DFT results

LiCu3Ge2O6 (space group C2/m) by r2SCAN meta-GGA => B0 148 GPa
CsZn2SnP3 (space group P42/mmc) by r2SCAN meta-GGA => shear elastic modulus 27 GPa, Young's modulus (Y) 69 GPa
V3B7 (space group P6/m), (20-21) surface by r2SCAN meta-GGA => vacuum work function 4.81 eV
Li4In7AlGe4Sb4 (space group R3m), gap: HSE06, wavelength: 365, period: 100, width: 30, height: 100 by r2SCAN+rVV10 with the gap of HSE06, with independent particles => 365 nm refractive index (RI) of the film 4.05, k_film(365 nm) 2.60
Ba6IrAu (space group Fdd2) by linear response in r2SCAN => electron-phonon coupling constant λ (r2SCAN) 0.17
LiHg2GaS4 (space group I-42m) by HSE06+D3 => heat of formation -0.72 eV atom⁻¹
NOF3 (space group R3m), (31-42) surface by r2SCAN+rVV10 => surface energy 0.06 J/m2
orthorhombic SiSeS (space group I212121, #24) by r2SCAN meta-GGA => cell volume per atom 24.4 Å³/atom
tetragonal Pt3SeS2 (space group P42/mmc, #131), temperature: 300, mass of: Pt, mass: 106.4 by Boltzmann equation in r2SCAN, with Pt's mass set to 106.4 => relative coherence contribution to the lattice thermal conductivity at room temperature (BTE, r2SCAN, one element's mass changed) 0.31 %, relative weight of four-phonon processes in the scattering of heat-conducting phonons at room temperature after changing the mass of one atomic species (r2SCAN Boltzmann transport) 6.4 %, Λ50 at room temperature (phonon BTE, r2SCAN, mass of one element changed) 147.7 nm, κph,a (300 K, r2SCAN BTE, modified mass for one atomic species) 53.21 W/m·K, r2SCAN lattice thermal conductivity κ_lat in the b direction at room temperature from the Boltzmann transport equation with one element's mass altered 53.21 W/m·K, c-axis lattice thermal conductivity at room temperature from the Boltzmann transport equation in r2SCAN with the atomic mass of one element altered 32.94 W/m·K
tetragonal ordered CuSe0.5S0.5 (space group P-4m2, #115) by r2SCAN meta-GGA => cell volume per atom 18.6 Å³/atom
monoclinic TiSi2N4 (space group P21/m, #11), temperature: 300 by Boltzmann equation in PET-MAD, on a structure that the potential relaxed and DFT didn't => proportion of lattice thermal conductivity due to interband phonon tunnelling at room temperature (Boltzmann transport, machine-learned interatomic potential) 1.00 %, relative weight of the four-phonon channel in the scattering of phonons that carry heat, from MLIP-based Boltzmann transport at room temperature 3.0 %, phonon mean-free-path at a normalised accumulated thermal conductivity of 0.5 at room temperature (Peierls–Boltzmann equation, ML interatomic potential) 51.6 nm, lattice thermal conductivity along the a axis at room temperature from the Boltzmann transport equation with a machine learning interatomic potential 30.27 W/m·K, MLIP-based phonon thermal conductivity in the b direction at room temperature from Boltzmann transport theory 79.23 W/m·K, κph ∥ c (300 K, BTE, ML potential) 22.44 W/m·K
hexagonal OsMoB4 (space group P-6m2, #187) by HSE06 hybrid DFT => calculated band gap 0.00 eV
tetragonal LuNaF4 (space group I41/amd, #141) by r2SCAN meta-GGA => cell volume per atom 12.5 Å³/atom
tetragonal Ni2CoFe (space group P4/mmm, #123) by DFT (PBEsol) => phonon-limited electrical resistivity at room temperature in the lowest-resistivity direction 1.97 micro-ohm cm, average phonon-limited current spin polarization 93 %, magnitude of the mean spin polarization P of the phonon-limited conductivity 93 %, max. current spin polarization P_max over all directions (e–ph scattering only) 94 %
(010) orthorhombic BeGeN2 surface (space group Pna21, #33) by r2SCAN+rVV10 => surface energy 2.37 J/m2
tetragonal VO2 (space group I4/m, #87) by r2SCAN meta-GGA => B0 103 GPa; vs measured: VO2 (monoclinic M1, P21/c): bulk modulus = 213 GPa (300 K, high-pressure powder XRD)
orthorhombic NbMgLi2O2F3 (space group Imm2, #44) by r2SCAN meta-GGA => mass density 4.13 g/cm³, decomposition energy ΔEd (compound minus competing phases) 32 meV atom⁻¹, E_coh 5.29 eV atom⁻¹
orthorhombic PtMnCdCuO6 (space group Pmma, #51), temperature: 300 by r2SCAN+rVV10 => four-phonon (4ph) share of scattering among the phonons responsible for heat transport at room temperature from the Peierls–Boltzmann equation in r2SCAN 5.1 %, phonon mean free path at which the normalized cumulative κL reaches 0.5 (BTE with r2SCAN, T = 300 K) 85.5 nm
monoclinic HgMg2BiNa7TeO12 (space group P2, #3), temperature: 300 by Boltzmann equation in PET-MAD, on a structure that the potential relaxed and DFT didn't => proportion of lattice thermal conductivity due to interband phonon tunnelling at room temperature (Boltzmann transport, machine-learned interatomic potential) 23.72 %, relative weight of the four-phonon channel in the scattering of phonons that carry heat, from MLIP-based Boltzmann transport at room temperature 10.7 %, phonon mean-free-path at a normalised accumulated thermal conductivity of 0.5 at room temperature (Peierls–Boltzmann equation, ML interatomic potential) 12.9 nm, lattice thermal conductivity along the a axis at room temperature from the Boltzmann transport equation with a machine learning interatomic potential 2.30 W/m·K, MLIP-based phonon thermal conductivity in the b direction at room temperature from Boltzmann transport theory 1.56 W/m·K, κph ∥ c (300 K, BTE, ML potential) 1.70 W/m·K
cubic Pt4Mg4GeSb3 (space group P-43m, #215) by r2SCAN+rVV10 => shear elastic modulus 39 GPa, Young's modulus (Y) 104 GPa
(100) tetragonal LaPb4TlSe6 surface (space group I41/amd, #141) by r2SCAN+rVV10 => surface energy 0.34 J/m2
tetragonal SnCo8 (space group I4/mmm, #139) by r2SCAN, with independent particles => k_film(248 nm) 1.89, 248 nm refractive index (RI) of the film 1.36
cubic BeCu (space group P213, #198) by DFT (PBEsol) => ω_log 22.4 meV, London penetration depth λL in the clean limit 37 nm, clean-limit coherence length 131 nm, spread of SC gap Δ(k) over the FS 63 %, λ⟨ω²⟩ 775 meV²
rhombohedral Zn4HgRb16P8 (space group R-3m, #166) by HSE06 hybrid DFT => calculated band gap 1.55 eV
(101) tetragonal CO2 surface (space group P42/mnm, #136) by r2SCAN meta-GGA => valence band maximum below the vacuum level 9.17 eV
PrOs4B4 (space group P42/n) by r2SCAN meta-GGA => cell volume per atom 12.8 Å³/atom
rhombohedral Ge3Te2O12 (space group R-3, #148) by r2SCAN meta-GGA => mass density 4.63 g/cm³, E_coh 4.30 eV atom⁻¹
orthorhombic Pd2B (space group Pbcn, #60), spin-orbit: if heavy by r2SCAN meta-GGA => electrical resistivity due to phonon scattering at room temperature in the direction of highest conductivity (r²SCAN plus any spin-orbit coupling correction) 10.05 micro-ohm cm, maximum-to-minimum directional resistivity ratio from r2SCAN with any spin-orbit coupling correction 2.13, phonon-limited electrical resistivity at 77 K from the Ziman formula 2.71 micro-ohm cm, temperature coefficient of the phonon-limited resistivity at room temperature (r2SCAN, with any spin-orbit correction) 0.371 % per K, electron Drude lifetime τD at room temperature from r2SCAN, with spin–orbit correction if any 13.3 fs, Drude plasma frequency from r2SCAN, SOC-corrected where applicable 5.02 eV
tetragonal ordered Hf1.5Ti0.5Te (space group P4mm, #99) by r2SCAN+D4 => shear elastic modulus 35 GPa, Young's modulus (Y) 85 GPa
rhombohedral Sn3Sr (space group R-3m, #166), element: Sn by r2SCAN, with a core hole => site-averaged tin 3d5/2 XPS binding energy calculated with a core hole 485.27 eV, range of Sn 3d5/2 core-level binding energies across sites 0.34 eV
rhombohedral Ga3In2O6N (space group R3m, #160) by r2SCAN meta-GGA => shear elastic modulus 83 GPa, Young's modulus (Y) 219 GPa
MgCo3Ge2 (space group P6/mmm) by r2SCAN meta-GGA => mass density 6.95 g/cm³, decomposition energy ΔEd (compound minus competing phases) 123 meV atom⁻¹, E_coh 3.95 eV atom⁻¹, DOS at the Fermi level 0.38 per eV per atom